DFT results

crystal & space group & theory & remark & result & experiment \\
\hline
LiGaSe2 (lithium selenogallate) & Pna2_1, #33 & G0W0 with the Wannier-Mott model (from r2SCAN) & with the binding by the Wannier-Mott model & computed optical gap E_opt from G_0W_0 plus the Bethe-Salpeter equation 3.69 eV; energy of the lowest-lying direct excitonic state at the G₀W₀+BSE level 3.69 eV & band gap = 3.57 eV \\
Zn(N3)2 (zinc diazide) & C2, #5 & G0W0 with the Bethe-Salpeter equation (from r2SCAN) & - & computed optical gap E_opt from G_0W_0 plus the Bethe-Salpeter equation 4.41 eV; energy of the lowest-lying direct excitonic state at the G₀W₀+BSE level 4.41 eV; computed exciton binding energy Eb accounted for in the optical band gap 2.29 eV & - \\
chalcopyrite magnesium silicon diphosphide & I-42d, #122 & G0W0 with the Wannier-Mott model (from r2SCAN) & with the binding by the Wannier-Mott model & computed optical gap E_opt from G_0W_0 plus the Bethe-Salpeter equation 2.27 eV; energy of the lowest-lying direct excitonic state at the G₀W₀+BSE level 2.27 eV & band gap = 2.34 eV (chalcopyrite, UV-vis-NIR transmittance) \\
TeSO5 & P-1, #2 & G0W0 with the Bethe-Salpeter equation (from r2SCAN) & - & computed optical gap E_opt from G_0W_0 plus the Bethe-Salpeter equation 4.88 eV; energy of the lowest-lying direct excitonic state at the G₀W₀+BSE level 4.89 eV; computed exciton binding energy Eb accounted for in the optical band gap 0.96 eV & - \\
LiGaS2 & Pna21 & G0W0 with the Bethe-Salpeter equation (from r2SCAN) & - & computed optical gap E_opt from G_0W_0 plus the Bethe-Salpeter equation 4.64 eV; energy of the lowest-lying direct excitonic state at the G₀W₀+BSE level 4.64 eV; computed exciton binding energy Eb accounted for in the optical band gap 0.26 eV & band gap = 4.15 eV \\
ZnCN2 (zinc carbodiimide) & I-42d, #122 & G0W0 with the Bethe-Salpeter equation (from r2SCAN) & estimated for the indirect exciton, with the direct one at 5.28 eV & computed optical gap E_opt from G_0W_0 plus the Bethe-Salpeter equation 4.85 eV & band gap = 4.32 eV (indirect gap) \\
Rb2PaF7 & C2/c & G0W0 with the Bethe-Salpeter equation (from r2SCAN) & - & computed optical gap E_opt from G_0W_0 plus the Bethe-Salpeter equation 6.10 eV; energy of the lowest-lying direct excitonic state at the G₀W₀+BSE level 6.13 eV; computed exciton binding energy Eb accounted for in the optical band gap 3.06 eV & - \\
CaMo5O8 & P2_1/c, #14 & G0W0 with the Wannier-Mott model (from r2SCAN) & with the binding by the Wannier-Mott model & computed optical gap E_opt from G_0W_0 plus the Bethe-Salpeter equation 0.57 eV; energy of the lowest-lying direct excitonic state at the G₀W₀+BSE level 0.57 eV & - \\
BaTeO3 & P21/m & G0W0 with the Bethe-Salpeter equation (from r2SCAN) & - & computed optical gap E_opt from G_0W_0 plus the Bethe-Salpeter equation 4.08 eV; energy of the lowest-lying direct excitonic state at the G₀W₀+BSE level 4.08 eV; computed exciton binding energy Eb accounted for in the optical band gap 0.70 eV & optical gap = 3.8 eV (from a Tauc plot for direct transitions, at an unstated temperature, by diffuse reflectance, on a powder) \\
wurtzite lithium chloride & - & G0W0 with the Bethe-Salpeter equation (from r2SCAN) & - & computed optical gap E_opt from G_0W_0 plus the Bethe-Salpeter equation 8.23 eV; energy of the lowest-lying direct excitonic state at the G₀W₀+BSE level 8.23 eV; computed exciton binding energy Eb accounted for in the optical band gap 1.14 eV & LiCl (NaCl structure, Fm-3m): band gap = 9.5 eV (approximate value) \\
Ba3Sc2O6 & I4/mmm, #139 & G0W0 with the Bethe-Salpeter equation (from r2SCAN) & - & computed optical gap E_opt from G_0W_0 plus the Bethe-Salpeter equation 3.25 eV; energy of the lowest-lying direct excitonic state at the G₀W₀+BSE level 3.25 eV; computed exciton binding energy Eb accounted for in the optical band gap 0.55 eV & - \\
Zn3Ta2O8 & C2/c, #15 & G0W0 with the Bethe-Salpeter equation (from r2SCAN) & - & computed optical gap E_opt from G_0W_0 plus the Bethe-Salpeter equation 5.24 eV; energy of the lowest-lying direct excitonic state at the G₀W₀+BSE level 5.29 eV; computed exciton binding energy Eb accounted for in the optical band gap 0.56 eV & band gap = 4.5 eV (powder, UV-Vis diffuse reflectance) \\